Calculated properties

Ti₂NiAg in No. 123 by vdW-DF-cx -> calculated VBM–CBM gap 0.00 eV
LaPd2Ag3 in P6/mmm by BLYP -> density of states within about 0.2 eV of the Fermi energy 0.358 states/eV per atom
CrGeSTe in No. 166 by HSE (remark: doubtful: it relaxed to a cell whose proportions differ from the given one's by over 8%) -> calculated VBM–CBM gap 0.34 eV
PbZn₄Se₃Te₂ in No. 160 by PET-MAD-S 1.6 (machine-learned potential) -> lowest optical phonon frequency at Γ (imaginary shown as negative) -25.95 1/cm
CsAlTe₂ in No. 5 by HSE -> calculated direct band gap 3.103 eV
ZB indium phosphide, +2.4% uniaxial strain along [110] by r²SCAN -> calculated density 4.651 g/cm^3, ⟨d_NN⟩ 2.559 Å, smallest first-neighbour distance of indium 2.559 Å, first-shell In bond distance (max.) 2.575 Å, mean ε_trans -0.665 %; vs lab value: unstrained InP (zincblende, F-43m): density 4810 kg/m³ (298 K)
CaCu₄P₂ in No. 166 by GGA-PBEsol -> K_0 105 GPa
Hf3N4 in C2/m, -2.25% biaxial strain in the (001) plane by GGA-PBEsol (remark: doubtful) -> static dielectric constant 38.2; vs lab value: Hf3N4 (amorphous): static permittivity 30 (film, grown by atomic layer deposition)
Ba6In4AsP7 in P1 by GGA-PBEsol -> calculated VBM–CBM gap 1.09 eV
ScTiCo₄ in No. 216 by optB88-vdW -> formation energy per atom -0.37 eV per atom
trigonal barium disilicide in No. 164, -2.4% uniaxial strain along [0001] by WC -> density of states within about 0.2 eV of the Fermi energy 0.406 states/eV per atom, ⟨v_F⟩ 5.751 10⁵ m/s, E_strained − E_unstrained 2.581 meV/atom, stress along the uniaxial loading direction (positive for tension) -1.471 GPa
TaVMoS₆ in No. 156 by HSE06+D3(BJ) (remark: doubtful: it includes the strain energy of another functional's geometry) -> formation energy per atom -1.08 eV per atom
AlB2-type TaB2 in P6/mmm, +1.2% biaxial strain in the (10-10) plane by PET-MAD-S 1.6 (machine-learned potential) -> lowest optical phonon frequency at Γ (imaginary shown as negative) 399.4 1/cm
MgHg2Se2Te in Cm by r²SCAN -> electron band mass 0.06 m0
TiVW₂N₂ in No. 44 by GGA-PBEsol (remark: without LO-TO splitting) -> highest optical phonon frequency at Γ 688 1/cm
LiIn₂SbTe₂ in No. 119, +1.5% biaxial strain in the (110) plane, other dimensions held by GGA-PBEsol -> E_strained − E_unstrained 2.886 meV/atom, avg. in-plane stress (+ = tension) 0.901 GPa
YHfB4 in P6/mmm by HSE12 -> lowest optical phonon frequency at Γ (imaginary shown as negative) 176.2 1/cm
Ge₅Si₃ in No. 160 by r²SCAN -> lowest optical phonon frequency at Γ (imaginary shown as negative) 62.69 1/cm
Ba₄Li₃AgSb₄ in No. 44 by r²SCAN (remark: without LO-TO splitting) -> highest optical phonon frequency at Γ 344 1/cm
WIr₂Cu in No. 139 by GGA-PBEsol -> density of states within about 0.2 eV of the Fermi energy 0.440 states/eV per atom, ⟨v_F⟩ 5.935 10⁵ m/s, Hill shear modulus 135.5 GPa, VRH Young's modulus 357.0 GPa, stiffness matrix element C11 426.6 GPa, stiffness matrix element C12 261.4 GPa
Nb2CoIr3 in R-3m by r²SCAN -> net magnetic moment μ 0.34 Bohr magnetons per atom
B₂AsN in No. 115, +1.5% biaxial strain in the (001) plane by SG4 -> E_strained − E_unstrained 5.600 meV/atom, avg. in-plane stress (+ = tension) 6.327 GPa
BaCa₂PBi in No. 99 by vdW-DF3-opt2 -> electron band mass 0.20 m0
In₄BP₅ in No. 160 by GGA-PBEsol -> stiffness matrix element C33 159.3 GPa, stiffness matrix element C44 30.22 GPa, Poisson's ratio ν_H in the Hill approximation 0.345, Vickers hardness predicted by an empirical model 3.803 GPa, polycrystalline longitudinal elastic wave velocity v_l 4.815 km/s, v_t (polycrystal) 2.344 km/s
Zr₂TiAl in No. 225 by DFT-LDA -> density of states within about 0.2 eV of the Fermi energy 1.466 states/eV per atom, ⟨v_F⟩ 2.365 10⁵ m/s, DOS spin polarization near E_F 4.59 %, maximum local spin moment 0.338 μB
Ca₃PbF₈ in No. 221, +0.8% biaxial strain in the (001) plane by GGA-PBEsol -> lowest optical phonon frequency at Γ (imaginary shown as negative) 90.68 1/cm, average ε_∞ 2.602, directionally averaged long-wavelength refractive index 1.613, birefringence (n_e − n_o) -0.006
anatase TiO2 in I41/amd, +0.8% uniaxial strain along [001] by PET-OMAD-S (machine-learned potential) -> cell volume per atom 11.3 Å³ per atom; vs lab value: unstrained TiO2 (I41/amd): volume 12.01 Å³/atom (diffraction)
WPtS3Se in P3m1 by rVV10 -> stiffness matrix element C33 43.20 GPa, stiffness matrix element C44 18.16 GPa, Poisson's ratio ν_H in the Hill approximation 0.247
Ca₃Al in No. 187 by HSE -> density of states within about 0.2 eV of the Fermi energy 0.890 states/eV per atom, ⟨v_F⟩ 3.202 10⁵ m/s, Hill shear modulus 8.29 GPa, VRH Young's modulus 21.92 GPa, stiffness matrix element C11 28.89 GPa, stiffness matrix element C12 18.51 GPa
ZrSi₂O₆ in No. 12 by r²SCAN -> Si-site bond distance averaged over the first neighbor shell 1.764 Å
methane (CH₄) in No. 217 by DFT-LDA -> calculated VBM–CBM gap 7.42 eV
gamma′-GaSe in R-3m, -4.5% biaxial strain in the (0001) plane by r2SCAN+D3(BJ) -> cell volume per atom 22.9 Å³ per atom; vs lab value: unstrained GaSe (P63/mmc): volume 24.13 Å³/atom (diffraction)